Computed values

formula  space group  case  theory  result  lab value
Mg6VO8  I4/mmm  -  r2SCAN meta-GGA  largest spin moment on one atom 0.950 μB  -
Gd$_3$Ni$_6$Si$_4$P$_2$  Immm, orthorhombic  -  PBE+U  largest spin moment on one atom 6.910 μB  -
MnSnCl$_6$  R3, rhombohedral  (0001) biaxial strain, ε = +3%  BLYP  largest spin moment on one atom 4.338 μB  -
Li2La2Cr3O10  Immm  -  PBE+U  largest spin moment on one atom 2.090 μB  -
CsFeS$_2$O$_8$  P$\bar{3}$m1, trigonal  -  PBE+U  largest spin moment on one atom 4.370 μB  -
NaMnO$_2$  P$\bar{1}$, triclinic  -  DFT (PBEsol)  largest spin moment on one atom 3.462 μB  ordered moment = 2.92 μB (for Mn, neutron powder diffraction)
rhombohedral Cr₂AlNbSe₆  No. 146  biaxially strained by -0.75% in the (0001) plane  HSE06 hybrid DFT  largest spin moment on one atom 3.015 μB  -
CrFeO$_3$  R3c, rhombohedral  (0001) biaxial strain, ε = +2%  DFT (PBE)  largest spin moment on one atom 3.675 μB; mean in-plane stress, positive in tension 6.509 GPa  -